DFT results

| Crystal | Symmetry | System | observed | Functional | Remark | Result |
|---|---|---|---|---|---|---|
| KO6ScZr2 | Pmm2, No. 25 | - | - | DFT (r2SCAN) | - | electron effective mass m* 0.89 m0 |
| Cu2MgO3 | Cmc2_1, No. 36 | - | Cu2MgO3 (Pmmn): volume 9.94 Å³/atom (diffraction) | DFT-PBEsol | - | atomic volume 11.3 Å³ per atom |
| Hf2V2Si3Ge | Pm | +0.8% biaxial strain in the (001) plane | - | DFT (r2SCAN) | - | largest V–ligand distance in the first coordination shell 2.897 Å; strain component in the direction normal to (001) -0.796 % |
| AgIn2Sn | P-3m1, No. 164 | - | - | SevenNet-0 (machine-learned potential) | doubtful: it relaxed to a cell whose proportions differ from the given one's by over 8%; without LO-TO splitting | highest Γ-point phonon frequency 99 cm-1 |
| Hf5N6Ta | Amm2, No. 38 | under biaxial strain of +1.6% in the (001) plane | - | DFT-PBE | - | electronic DOS in a window of about ±0.4 eV centered on the Fermi energy 0.301 states/eV per atom; energy relative to the unstrained structure 10.44 meV per atom; average in-plane normal stress (+ tensile, − compressive) 8.944 GPa |
| ordered Ge0.875Si0.125 | Amm2, No. 38 | shear strain of +4.5% between the [001] and [100] directions | - | PET-OMAD-S (machine-learned potential) | - | lowest q = 0 optical phonon frequency ν_opt (minus sign if imaginary) 57.27 cm-1 |
| InN3Sc2 | Cmcm, No. 63 | - | - | DFT-PBEsol | - | D_calc 4.998 g/cm³; average distance from each atom to its closest neighbor 2.134 Å; cell length a 11.21 Å; cell length b 6.451 Å; cell length c 4.536 Å; mean Sc-site bond distance (CN = 4) 2.161 Å |
| CaHfPd7Hg3 | Pm | - | - | DFT-PBE | - | atomic volume 19.6 Å³ per atom |
| ordered Cd0.75Zn0.25Se | Cm, No. 8 | - | - | HSE06@PBE | - | calculated E_g (direct) 1.562 eV |
| AuCr4InS8 | F-43m, No. 216 | ferromagnetic configuration | - | hybrid DFT (HSE06) | - | net magnetization 0.86 μB/atom |
| CoInNi | P6_3/mmc, No. 194 | under 8 GPa | - | MACE-MPA-0 (machine-learned potential) | - | atomic volume 13.4 Å³ per atom |
| L12 GaPt3 | Pm-3m, No. 221 | cell parameters taken from Pt3Al | - | DFT-PBE | - | single-crystal elastic constant C44 102.6 GPa; ν (Hill average) 0.339; aggregate compressional wave velocity V_P 4.392 km/s; transverse elastic wave velocity in the polycrystal 2.165 km/s; Debye temperature (elastic) 293.1 K |
| BiCl3 (bismuth chloride) | C2/m, No. 12 | - | BiCl3 (phase not stated): density 4.7 g/cm³ (298 K) | PBE+D3(BJ) | - | D_calc 4.170 g/cm³; average distance from each atom to its closest neighbor 2.738 Å; cell length a 6.974 Å; cell length b 12.05 Å; cell length c 6.405 Å; interaxial angle β in the conventional cell 111.1 degrees |
| AgCr2ReO8 | I-4 | - | - | DFT (r2SCAN) | - | net magnetization 0.33 μB/atom |
| AgORb | I4/mmm, No. 139 | - | volume 23.74 Å³/atom (diffraction) | PET-OMAD-S (machine-learned potential) | - | atomic volume 23.9 Å³ per atom |
| Sn2Re2S7Se | P3m1 | - | - | SCAN | - | electronic DOS in a window of about ±0.4 eV centered on the Fermi energy 0.297 states/eV per atom |
| Al2S3 | R-3 | on the lattice of Cr2S3 | - | DFT-PBE | - | lowest q = 0 optical phonon frequency ν_opt (minus sign if imaginary) 168.4 cm-1 |
| hexagonal-diamond Ge | P63/mmc | +3% uniaxial strain along [11-20], other dimensions held | unstrained Ge (4-layer polytype, P63/mmc): highest zone-centre phonon 299 cm⁻¹ (powder, Raman) | rev-vdW-DF2 | without LO-TO splitting | highest Γ-point phonon frequency 262 cm-1 |
| Pb5SiSn2 | P3m1, No. 156 | - | - | DFT (r2SCAN) | - | formation energy 0.25 eV/atom |
| Ge2NiPd | Pmn2_1, No. 31 | -2.4% strain applied along the [010] axis | - | DFT-PBEsol | - | cell length a 3.568 Å; cell length b 5.403 Å; cell length c 6.007 Å; D_calc 8.899 g/cm³; average distance from each atom to its closest neighbor 2.405 Å; minimum first-shell distance around Ge 2.390 Å |
| ZrCl (zirconium monochloride) | F-43m, No. 216 | - | - | DFT (LDA) | - | DOS at the Fermi level 1.406 states/eV per atom; total energy with respect to the R-3m structure 1028 meV per atom |
| Pt2GeSi | Pmn21 | - | - | DFT-PBE | - | atomic volume 16.1 Å³ per atom |
| ordered GaP0.5As0.5 | Pmn2_1, No. 31 | - | - | DFT (LDA) | - | hole conductivity effective mass (directional harmonic mean) 0.149 m0 |
| CuN2NaTi | P-4m2, No. 115 | - | - | DFT-PBE | - | electron effective mass m* 0.86 m0 |